Crystal & Symmetry & Case & observed & Functional & Remark & Result \\
\hline
Zn$_{2}$Hg$_{3}$SSe$_{4}$ & R3m & - & - & r²SCAN & - & computed E$_{g}$ 0.00 eV \\
β-antimony dioxide & - & - & SbO2 (Pna21): band gap = 3.26 eV (powder, UV-vis absorption at room temperature) & GLLB-SC & - & computed E$_{g}$ 3.59 eV \\
LiCa$_{2}$AgCl$_{6}$ (lithium calcium silver chloride) & R3 & at a pressure of 0.5 GPa & - & PBEsol & - & median of the energy distribution of optical transitions 8.747 eV \\
Ti2Co7 & Fmmm & - & - & PET-OMat-S (machine-learned potential) & - & volume per atom 11.9 Å3/atom \\
Co$_{2}$Pt$_{7}$ intermetallic & P-31m & - & - & MS-PBEl & - & computed E$_{g}$ 0.00 eV \\
C$_{5}$FeS$_{5}$ & C2/c & - & - & HISS & - & computed E$_{g}$ 3.06 eV \\
Ga$_{2}$Al$_{2}$P$_{3}$Sb & Cm & - & - & r²SCANh & - & volume per atom 22.2 Å3/atom \\
Pb$_{3}$CdSSe$_{3}$ & P4mm & (001) plane strained biaxially by +1%, remaining dimensions unchanged & - & vdW-DF2 & doubtful: the gap is so narrow that the bands may be crossed or inverted & computed E$_{g}$ 0.02 eV \\
double perovskite Ba$_{2}$NiMoO$_{6}$ & - & - & - & r²SCAN & - & onset energy of strong light absorption (abs. coeff. 10/μm) 2.760 eV; reflectivity at 589 nm 22.19 %; RI at 589 nm 2.781; optical constant k at λ = 589 nm 0.000; RI at 193 nm 1.861; optical constant k at λ = 193 nm 0.589 \\
Ti$_{3}$Al$_{3}$CN$_{5}$ & P3m1 & - & - & LDA & - & DOS near E$_{F}$ (about ±0.4 eV) 0.186 states/eV per atom \\
InAl$_{4}$P$_{4}$Sb & Imm2 & - & - & PBEsol & - & volume per atom 22.9 Å3/atom \\
Ta$_{3}$W intermetallic & Immm & shear strain of +3.6% between the [100] and [010] directions & - & rev-vdW-DF2 & - & DOS near E$_{F}$ (about ±0.2 eV) 0.946 states/eV per atom; mean Fermi speed 4.924 10⁵ m/s; strain energy E$_{s}$ 4.488 meV atom⁻¹; tangential stress 2.297 GPa \\
Co$_{3}$Pt$_{2}$Fe$_{3}$ intermetallic & R-3m & - & - & AM05 & - & net spin moment 1.84 μB per atom \\
infinite-layer SrCuO$_{2}$ & - & - & - & PBEsol & - & ΔH$_{f}$ -1.81 eV per atom \\
MgHg$_{3}$S$_{4}$ (magnesium mercury sulfide) & P-43m & - & - & BLYP & - & lowest zone-center optical phonon frequency (negative if imaginary) 24.73 cm^-1 \\
V$_{4}$WC$_{4}$N & R-3m & - & - & r²SCAN & - & volume per atom 9.2 Å3/atom \\